Computed values

formula & space group & case & measured & functional & remark & result \\
\hline
monoclinic ordered Mg0.5Zn0.5Cl2 & #10 & - & - & DFT-LDA & - & theoretical lowest direct bandgap 3.969 eV \\
SnSi3Ge4 & R3m & -0.75% biaxial strain in the (0001) plane & - & DFT-LDA & - & atomic volume 22.6 Å^3/atom \\
rhombohedral WCuAl10 & #148 & - & - & EAM (force field) & - & lowest zone-centre optic mode frequency (negative when imaginary) 56.29 1/cm \\
orthorhombic ordered Ta0.5Nb0.5Sb & #44 & - & - & DFT (PBEsol) & - & longest center-to-vertex distance in the Nb coordination polyhedron 2.780 Å \\
LaLuO3 & P3m1 & -1.2% biaxial strain in the (0001) plane & - & DFT (PBE) & - & a-axis lattice constant 3.719 Å; c-axis lattice parameter 6.074 Å; crystallographic density D_x 8.260 g/cm^3; mean nearest-neighbor separation 2.278 Å; smallest first-neighbour distance of lanthanum 2.333 Å; longest center-to-vertex distance in the La coordination polyhedron 2.712 Å \\
orthorhombic Pb3ZrNb2O9 & #65 & - & - & DFT (PBEsol) & - & heat of formation -2.24 eV per atom \\
Cu2PtNi & R3m & - & - & EAM (force field) & without LO-TO splitting & highest Γ-point phonon frequency 277 1/cm \\
rhombohedral Co2Cu3Al2 & #160 & -0.5% (0001) biaxial strain & - & DFT (PBEsol) & - & DOS near E_F (about ±0.2 eV) 0.749 states/eV per atom; spin polarization near E_F -49.10 %; highest spin magnetic moment among all atomic sites 1.621 Bohr magnetons; elastic strain energy 0.631 meV/atom; direction-averaged in-plane stress σ_ip (positive for tension) -1.620 GPa \\
clinocervantite (SbO2) & - & ε = +1.6% along [001], all other strain components zero & unstrained SbO2 (Pna21): band gap = 3.26 eV (powder, UV-vis absorption at room temperature) & HSE06@PBE & - & theoretical E_gap 3.25 eV \\
rhombohedral ordered Sn0.25Si0.75 & #160 & uniaxial strain ∥ [0001]: +3% & - & CHGNet 0.3.0 (machine-learned potential) & - & atomic volume 24.0 Å^3/atom \\
GeSc2Se2Te2 & - & two-dimensional crystal & - & DFT-LDA & doubtful & ionization energy 5.29 eV \\
MoSTe & - & two-dimensional crystal & - & hybrid DFT (HSE06) & - & theoretical lowest direct bandgap 2.041 eV \\
Te & C2/m & - & - & DFT (PBE) & doubtful: it relaxed to a cell whose proportions differ from the given one's by over 8% & DOS near E_F (about ±0.2 eV) 0.449 states/eV per atom; average Fermi velocity 7.204 10⁵ m/s \\
beta-InSe & P63/mmc & - & band gap = 1.34 eV (as the energy of the lowest free exciton, at 17 K, by optical absorption, on a single crystal) & optB88-vdW & - & theoretical lowest direct bandgap 0.177 eV \\
trigonal InGa7Se7S & #156 & - & - & SevenNet-0+D3(BJ) (machine-learned potential) & - & isotropic shear modulus μ (Hill approximation) 16.19 GPa; VRH Young's modulus 41.59 GPa; elastic tensor component C11 80.87 GPa; elastic tensor component C12 28.61 GPa; elastic tensor component C13 10.74 GPa; elastic tensor component C33 45.40 GPa \\
beta-ThNi2P2 & - & +2.25% (100) biaxial strain & - & DFT-LDA & - & DOS near E_F (about ±0.2 eV) 0.455 states/eV per atom \\